vdW-DF2 gives the zinc selenide ZnSe (space group I4/mmm, tetragonal) an atomic volume of 25.3 Å³ per atom. In experiments on ZnSe (F-43m), the volume is 22.76 Å³/atom (diffraction).
PBEsol gives BaP (space group P-6m2) (remark: doubtful) an electron effective mass of 1.00 m₀.
r2SCAN predicts that the Pu-Os compound PuOs2 (space group P63/mmc, hexagonal) (remark: doubtful) has an atomic volume of 18.0 Å³ per atom. Experiment gives PuOs2 (Fd-3m) a volume of 17.79 Å³/atom (diffraction).
optPBE-vdW gives C10Br8N2 (space group P21/c) an atomic volume of 21.5 Å³ per atom.
PBEsol predicts that the barium niobium oxide Ba2Nb3O8 (space group C2/m, monoclinic) (using the Ba2Ir3O8 cell parameters) has a density of states within about 0.4 eV of the Fermi energy of 0.427 states/eV per atom.
LDA predicts that the titanium oxide Ti4O5 (space group I4/m, tetragonal) ((001) biaxial strain, ε = -2%) (remark: doubtful) has a density of states within about 0.2 eV of the Fermi energy of 0.383 states/eV per atom.
PBEsol+DMFT gives the barium molybdenum tungsten oxide BaMoWO6 (space group P-31c, trigonal) a largest local d moment surviving at long times in the paramagnet of 1.707 μ_B and a maximum instantaneous local moment of a d shell of 2.110 μ_B.
HSE06 gives Sr2MgH6 (space group P-3m1) a calculated band gap E_g of 3.70 eV.
HISS predicts that the Mg-Pt-Pd-Ag compound Mg4Pt2PdAg (space group R-3m, rhombohedral) has a calculated band gap E_g of 0.00 eV.
SG4 gives C8H20Cl4Se2Sn (space group P21/c) (at 1 GPa) an electron effective mass of 1.77 m₀.
CHGNet 0.3.0 (machine-learned potential) gives delta-SnAu ((0001) biaxial strain, ε = +1%) an elastic strain energy of 0.627 meV atom⁻¹ and an average in-plane stress (tensile positive) of 0.433 GPa.
DD-RSH-CAM predicts that NF (space group P-1, triclinic) has a calculated band gap E_g of 12.60 eV.
PBEsol gives Hg8SeTe7 (space group Pmm2) a formation energy of -0.15 eV/atom.
HSE06 predicts that the gold aluminum selenide AuAlSe2 (space group R3m, rhombohedral) has a density of states within about 0.2 eV of the Fermi energy of 0.115 states/eV per atom.
mBJ predicts that MgB2SiN4 (space group I-42m, tetragonal) has a calculated minimum vertical band gap of 4.453 eV.
PBE0@PBE gives InAl2Sb3 (space group Imm2) a calculated minimum vertical band gap of 2.008 eV.